Benchmark for C14H12Br4 (P-1)

### Volume
| source | value | notes |
|---|---|---|
| measured | 12.28 Å³/atom | 100 K, diffraction |
| rVV10 | 12.09 Å³/atom | calculated |
| SevenNet-0+D3(BJ) (machine-learned potential) | 12.04 Å³/atom | calculated |
| HSE06+D3 | 12.66 Å³/atom | calculated |
| r2SCAN+D3(BJ)-ATM | 12.29 Å³/atom | calculated |
| r2SCAN+rVV10 | 12.01 Å³/atom | calculated |
| r2SCAN+D3(BJ) | 12.17 Å³/atom | calculated |